Task: estimate the r²SCAN+rVV10 result for InGa3TeSe3 (space group P3m1) (remark: without LO-TO splitting).
Answer: highest Γ-point phonon frequency 297 cm^-1

Task: estimate the SevenNet-l3i5+D3(BJ) (machine-learned potential) result for zinc-blende HfC (space group F-43m) (-1.2% uniaxial strain along [111]) (remark: without LO-TO splitting).
Answer: highest Γ-point phonon frequency 489 cm^-1

Q: What does MACE-MPA-0 (machine-learned potential) give for CsAuSe (space group Cmcm) (remark: without LO-TO splitting)?
A: The highest Γ-point phonon frequency is 223 cm^-1.

Q: What does CHGNet 0.3.0 (machine-learned potential) give for AlBiFe₂O₆ (space group R3) (remark: without LO-TO splitting)?
A: The highest Γ-point phonon frequency is 642 cm^-1.

Q: What does MACE-MPA-0 (machine-learned potential) give for Sr2HfMnO6 (space group P4/mmm) (remark: not the ground state; without LO-TO splitting)?
A: The highest Γ-point phonon frequency is 716 cm^-1.

Task: estimate the Tersoff (force field) result for ordered Si₀.₅Ge₀.₅ (space group Pmma) (-1% biaxial strain in the (100) plane) (remark: without LO-TO splitting).
Answer: highest Γ-point phonon frequency 518 cm^-1
In the lab, Si0.5Ge0.5 (diamond-type random alloy, Fd-3m) shows a highest zone-centre phonon of 490 cm⁻¹ (film, 300 K, Raman scattering).

Task: estimate the rigid-ion Morse (force field) result for orthorhombic tridymite (SiO₂) (space group C222₁) (remark: without LO-TO splitting).
Answer: highest Γ-point phonon frequency 1115 cm^-1
When SiO2 (rutile (stishovite), P42/mnm) is measured, the highest zone-centre phonon is 967 cm⁻¹ (Raman scattering).

Task: estimate the PET-OMAD-S (machine-learned potential) result for Bi2O2Se (space group I4/mmm) (remark: without LO-TO splitting).
Answer: highest Γ-point phonon frequency 410 cm^-1

Task: estimate the EAM (force field) result for Mg₂Pd (space group P6₂22) (remark: doubtful: it relaxed to a cell whose proportions differ from the given one's by over 8%; without LO-TO splitting).
Answer: highest Γ-point phonon frequency 296 cm^-1

Task: estimate the DFT-PBEsol result for argutite (GeO₂) (remark: without LO-TO splitting).
Answer: highest Γ-point phonon frequency 817 cm^-1
Measurements on GeO2 (P42/mnm) find a highest zone-centre phonon of 870 cm⁻¹ (rutile, B2g Raman).

Q: What does MACE-MPA-0+D3(BJ) (machine-learned potential) give for MgZn4O5 (space group C2/m) (remark: without LO-TO splitting)?
A: The highest Γ-point phonon frequency is 510 cm^-1.

Task: estimate the DFT-PBEsol result for β-Si₃N₄ (at 6 GPa) (remark: without LO-TO splitting).
Answer: highest Γ-point phonon frequency 1069 cm^-1
Experiment gives Si3N4 (beta, P63/m) at ambient pressure a highest zone-centre phonon of 1045 cm⁻¹ (ceramic, 300 K, micro-Raman).

Task: estimate the DFT-PBE result for L21 NbFe₂Al (+0.75% biaxial strain in the (001) plane) (remark: without LO-TO splitting).
Answer: highest Γ-point phonon frequency 334 cm^-1

Q: What does PET-OMAD-S (machine-learned potential) give for MoTiN (space group Pmn2₁) (remark: without LO-TO splitting)?
A: The highest Γ-point phonon frequency is 600 cm^-1.

Q: What does PET-OMat-S (machine-learned potential) give for In4AlAs3Sb2 (space group Cm) (remark: without LO-TO splitting)?
A: The highest Γ-point phonon frequency is 316 cm^-1.

Task: estimate the MACE-MPA-0 (machine-learned potential) result for SnSrTi₂O₆ (space group P4/mmm) (remark: without LO-TO splitting).
Answer: highest Γ-point phonon frequency 684 cm^-1

Q: What does DFT-r2SCAN give for ordered AlP₀.₅As₀.₅ (space group P3m1) (+1.5% biaxial strain in the (0001) plane) (remark: without LO-TO splitting)?
A: The highest Γ-point phonon frequency is 463 cm^-1.

Task: estimate the DFT-r2SCAN result for a 2D sheet of GaSb (remark: without LO-TO splitting).
Answer: highest Γ-point phonon frequency 192 cm^-1

Q: What does SevenNet-l3i5+D3(BJ) (machine-learned potential) give for ZnSnO2 (space group Pmm2) (remark: without LO-TO splitting)?
A: The highest Γ-point phonon frequency is 585 cm^-1.

Q: What does MACE-MPA-0 (machine-learned potential) give for marcasite-type FeP₂ (space group Pnnm) (+4.5% biaxial strain in the (001) plane, other dimensions held) (remark: without LO-TO splitting)?
A: The highest Γ-point phonon frequency is 354 cm^-1.

Q: What does DFT-PBEsol give for CdGa2S4 (space group Fd-3m) (remark: without LO-TO splitting)?
A: The highest Γ-point phonon frequency is 391 cm^-1.
Measurements on CdGa2S4 (I-4) find a highest zone-centre phonon of 367 cm⁻¹ (infrared reflectivity).

Task: estimate the Stillinger-Weber (force field) result for CdHgS2 (space group P3m1) (+2% uniaxial strain along [0001], other dimensions held) (remark: without LO-TO splitting).
Answer: highest Γ-point phonon frequency 364 cm^-1

Task: estimate the DFT-r2SCAN result for Ga₂S₃ (space group R3̄) (remark: without LO-TO splitting).
Answer: highest Γ-point phonon frequency 354 cm^-1
Experiment gives Ga2S3 (Cc) a highest zone-centre phonon of 411 cm⁻¹ (powder, infrared spectroscopy).

Q: What does PET-OMat-S (machine-learned potential) give for ZnY2SnS6 (space group P-6m2) (remark: without LO-TO splitting)?
A: The highest Γ-point phonon frequency is 343 cm^-1.

Q: What does DFT-r2SCAN give for hcp Ag (space group P6₃/mmc) (remark: without LO-TO splitting)?
A: The highest Γ-point phonon frequency is 166 cm^-1.

Task: estimate the DFT-PBE result for Ta₂O₅ (space group Cmmm) (-1.6% uniaxial strain along [001]) (remark: without LO-TO splitting).
Answer: highest Γ-point phonon frequency 833 cm^-1

Task: estimate the rev-vdW-DF2 result for rock-salt YN (space group Fm3̄m) (remark: without LO-TO splitting).
Answer: highest Γ-point phonon frequency 185 cm^-1

Q: What does GFN1-xTB (tight binding) give for a 2D sheet of GaAs (remark: without LO-TO splitting)?
A: The highest Γ-point phonon frequency is 283 cm^-1.

Task: estimate the DFT-PBE result for ordered AlP₀.₇₅As₀.₂₅ (space group Amm2) (on the lattice of Al4P3Sb) (remark: without LO-TO splitting).
Answer: highest Γ-point phonon frequency 383 cm^-1

Task: estimate the MACE-MPA-0 (machine-learned potential) result for NbTiV₂O₈ (space group Imm2) (remark: without LO-TO splitting).
Answer: highest Γ-point phonon frequency 728 cm^-1

Task: estimate the MACE-MPA-0 (machine-learned potential) result for Ba2AlTaO6 (space group P4/mmm) (remark: without LO-TO splitting).
Answer: highest Γ-point phonon frequency 657 cm^-1

Task: estimate the DFT-PBE result for LaYS₃ (space group P3m1) (+3.6% uniaxial strain along [0001]) (remark: without LO-TO splitting).
Answer: highest Γ-point phonon frequency 282 cm^-1